DFT results

Task: estimate the PET-MAD-S 1.6 (machine-learned potential) result for Cs<sub>2</sub>HgSe (space group No. 225).
Answer: ΔE<sub>f</sub> -0.9 eV atom⁻¹

Q: What does HSE06+D3 give for stibnite Sb2S3 (space group Pnma) (+2% uniaxial strain along [001], other dimensions held)?
A: The avg. NN distance r<sub>NN</sub> is 2.480 Å, the smallest first-neighbour distance of antimony is 2.443 Å and the longest Sb bond length in the first coordination shell is 2.815 Å.

Task: estimate the r2SCAN result for cupric phosphide (space group No. 115).
Answer: V/N 14 Å³/atom

Q: What does HSE06 give for ordered BaHf<sub>0.5</sub>Zr<sub>0.5</sub>O<sub>3</sub> (space group No. 225) ((001) biaxial strain, ε = -3%)?
A: The lowest zone-centre optic mode frequency (negative when imaginary) is -111.6 1/cm.

Task: estimate the PBEsol result for Mg4NiRh (space group Cmmm) (-3% biaxial strain in the (010) plane, other dimensions held) (remark: without LO-TO splitting).
Answer: highest Γ-point phonon frequency 335 1/cm

Task: estimate the r2SCAN result for PbS (space group P21/m) (at 3 GPa).
Answer: longest S bond length in the first coordination shell 3.154 Å and (V − V<sub>0</sub>)/V<sub>0</sub> -9.694 %

Task: estimate the PBEsol result for Ca<sub>2</sub>IrInN (space group No. 123).
Answer: ΔE<sub>f</sub> -0.6 eV atom⁻¹

Q: What does PBEsol give for Mg<sub>2</sub>ZnS<sub>2</sub>Se (space group No. 36)?
A: The V/N is 23 Å³/atom.

Task: estimate the BEEF-vdW result for SnSb<sub>2</sub>Te<sub>4</sub> (space group No. 166).
Answer: calculated direct gap E<sub>g</sub>,dir 0.406 eV

Task: estimate the rVV10 result for Ti2ZrS4Se2 (space group P3m1).
Answer: V/N 22 Å³/atom

Q: What does MS-B86bl give for PdMgSn (space group No. 216)?
A: The DOS within ~0.2 eV of E<sub>F</sub> is 0.425 states/eV per atom and the average Fermi velocity is 10.02 10⁵ m/s.

Task: estimate the r2SCAN result for Mo<sub>4</sub>Pt<sub>3</sub>Cu (space group No. 35) (constrained to the Mo<sub>4</sub>Pt<sub>3</sub>Ag lattice).
Answer: electron-phonon resistivity at 300 K 38 μΩ cm

Task: estimate the PBEsol result for Re<sub>3</sub>Ru<sub>5</sub> (space group No. 187) (remark: without LO-TO splitting).
Answer: highest Γ-point phonon frequency 236 1/cm

Q: What does PBE0 give for ordered In<sub>0.25</sub>Al<sub>0.75</sub>Sb (space group No. 25) (-1.6% [100] uniaxial strain)?
A: The calculated band gap E<sub>g</sub> is 2.1 eV.

When unstrained BaS3 (P21212) is measured, the volume is 24.16 Å³/atom (diffraction).
Task: estimate the LDA result for barium trisulfide (space group No. 41) (-2.4% [010] uniaxial strain).
Answer: V/N 26 Å³/atom

Task: estimate the PBEsol result for Sc<sub>5</sub>C<sub>3</sub>N (space group No. 186).
Answer: Hill-averaged shear modulus G<sub>H</sub> 33.49 GPa, Young's modulus (Voigt–Reuss–Hill average) 92.22 GPa, elastic constant C<sub>11</sub> 170.7 GPa, elastic constant C<sub>12</sub> 118.0 GPa, elastic constant C<sub>13</sub> 91.25 GPa and elastic constant C<sub>33</sub> 181.2 GPa

Task: estimate the vdW-DF3-opt1 result for MgZrCo (space group No. 63).
Answer: V/N 18 Å³/atom

Q: What does MACE-MPA-0 (machine-learned potential) give for Nb10CrRe (space group I4/mmm) (remark: without LO-TO splitting)?
A: The highest Γ-point phonon frequency is 232 1/cm.

Task: estimate the AM05 result for LaPt<sub>4</sub>Zn<sub>2</sub> (space group No. 139) (constrained to the LaNi<sub>4</sub>Zn<sub>2</sub> lattice).
Answer: calculated band gap E<sub>g</sub> 0.0 eV

Task: estimate the HSE06 result for MgZnGeSe3S (space group P1).
Answer: calculated band gap E<sub>g</sub> 2.6 eV

Task: estimate the HSE06 result for CaMgPH (space group No. 166).
Answer: ΔE<sub>f</sub> -0.9 eV atom⁻¹

Q: What does EAM (force field) give for Co<sub>4</sub>Pt (space group No. 71) (constrained to the Co<sub>4</sub>Ni lattice) (remark: without LO-TO splitting)?
A: The highest Γ-point phonon frequency is 322 1/cm.

In the lab, unstrained ZnSiP2 (I-42d) shows a smallest direct gap of 2.96 eV (300 K, electroreflectance).
Task: estimate the HSE06 result for chalcopyrite-type zinc silicon phosphide (under uniaxial strain of +1.6% in the [100] direction, other dimensions fixed).
Answer: calculated direct gap E<sub>g</sub>,dir 2.010 eV, strain energy 2.072 meV per atom and uniaxial stress (tension positive) 2.277 GPa

Task: estimate the PET-OMat-S (machine-learned potential) result for BeMg<sub>3</sub>Te<sub>3</sub>S (space group No. 8).
Answer: Hill-averaged shear modulus G<sub>H</sub> 18.31 GPa, Young's modulus (Voigt–Reuss–Hill average) 48.11 GPa, Poisson's ratio from the Hill-averaged bulk and shear moduli 0.314, polycrystalline longitudinal elastic wave velocity v<sub>l</sub> 4.293 km/s, polycrystalline transverse sound velocity 2.236 km/s and Debye temperature from elastic constants 244.9 K